r²SCAN+rVV10 predicts that CuPt-ordered InAs0.5P0.5 (temperature: 300) has a κL along c at room temperature (r2SCAN-BTE) of 33.99 W/(m·K). r2SCAN predicts that YTaO4 (yttrium tantalate) in I4_1/amd, #141 has a theoretical minimum direct energy gap of 5.07 eV. When YTaO4 (C2/c) is measured, the band gap is 5.0 eV (transmittance). r²SCAN+rVV10 predicts that Li4Ca(O2)3 in P-6c2 has a net magnetization of 0.0 μ_B/atom. r2SCAN predicts that GaS (gallium(II) sulfide) in R-3m, #166 (carriers: electrons, per-atom: 0.05) has a r2SCAN superconducting transition temperature at a doping of 0.05 electrons per atom of 3.6 K, a r2SCAN-based critical temperature for superconductivity in anisotropic theory under n-type doping of 0.05 electrons per atom of 3.6 K, a λ (r2SCAN, electron doping of 0.05 e/atom) of 0.65 and a logarithmic moment ω_log of the r2SCAN Eliashberg spectral function at a doping level of 0.05 e⁻/atom of 12.4 meV.